First-principles data

Hf<sub>4</sub>TiS<sub>6</sub>Se<sub>4</sub> [P3m1]; r²SCAN+D3(BJ)-ATM; average volume per atom 23.1 A^3/atom
GeN [Pnnm]; r²SCAN+D3(BJ); average volume per atom 14.5 A^3/atom
PbSi<sub>7</sub> [Cmm2]; rev-vdW-DF2; average volume per atom 23.8 A^3/atom
AgAu<sub>3</sub>C<sub>4</sub>N<sub>4</sub>S<sub>4</sub> [Pm]; GGA-PBEsol; average volume per atom 19.0 A^3/atom
In3GaAs2Bi2 [Pmm2]; GGA-PBEsol; average volume per atom 31.3 A^3/atom
Ca<sub>3</sub>AlO [Pm-3m], uniaxial [110] strain of -1%; MACE-MPA-0 (machine-learned potential); average volume per atom 22.8 A^3/atom
V2Se3Te [P-6m2]; rVV10; average volume per atom 22.3 A^3/atom
YScN<sub>2</sub> [Pmmn], (001)-plane biaxial strain: +1.5%; r²SCAN; average volume per atom 13.4 A^3/atom
Ti<sub>2</sub>Se [P6<sub>3</sub>/mmc], (0001)-plane biaxial strain: -2.4%; SevenNet-l3i5 (machine-learned potential); average volume per atom 17.1 A^3/atom; vs experiment: unstrained Ti2Se (Pnnm): volume 16.46 Å³/atom (diffraction)
Ca<sub>2</sub>Ni [I4/mcm]; BEEF-vdW; average volume per atom 26.8 A^3/atom
SiCl<sub>3</sub> [R-3], at 2 GPa; LDA; average volume per atom 22.1 A^3/atom
MgGeP<sub>2</sub> [I-42d]; LDA; average volume per atom 21.4 A^3/atom
rhombohedral Bi, uniaxial [1-100] strain of +3%; LDA (remark: doubtful: it relaxed to a cell whose proportions differ from the given one's by over 8%); average volume per atom 33.8 A^3/atom; vs experiment: unstrained Bi (R-3m): volume 34.99 Å³/atom (4 K, diffraction)
Sc<sub>3</sub>AlO [Pm-3m]; LDA; average volume per atom 15.8 A^3/atom
WMo<sub>3</sub>S<sub>6</sub>Te<sub>2</sub> [P3m1], (0001)-plane biaxial strain: +1.2%; r²SCAN+rVV10; average volume per atom 20.2 A^3/atom
Na<sub>2</sub>LiTlI<sub>4</sub> [Cmmm], (010)-plane biaxial strain: +1%; GGA-PBEsol; average volume per atom 33.5 A^3/atom
BaCaSi [Pnma]; r²SCAN; average volume per atom 33.1 A^3/atom
ZrW3S7Se [P3m1]; vdW-DF3-opt1; average volume per atom 18.7 A^3/atom
Sc<sub>2</sub>HfN<sub>3</sub> [I4/mmm]; r²SCAN; average volume per atom 11.4 A^3/atom
Y2ZrP3 [I4/mmm], -0.5% biaxial strain in the (001) plane; r²SCAN+SOC; average volume per atom 21.0 A^3/atom
Au<sub>3</sub>TaSeTe<sub>3</sub> [R3m]; MACE-MPA-0 (machine-learned potential); average volume per atom 30.3 A^3/atom
CoNiIr<sub>4</sub> [P4/mmm]; r²SCAN; average volume per atom 13.1 A^3/atom
Hf<sub>2</sub>TiCoV<sub>4</sub>Ge<sub>4</sub> [Amm2]; r²SCAN+rVV10; average volume per atom 15.4 A^3/atom
ScRhNiCu [F-43m]; mBEEF; average volume per atom 13.8 A^3/atom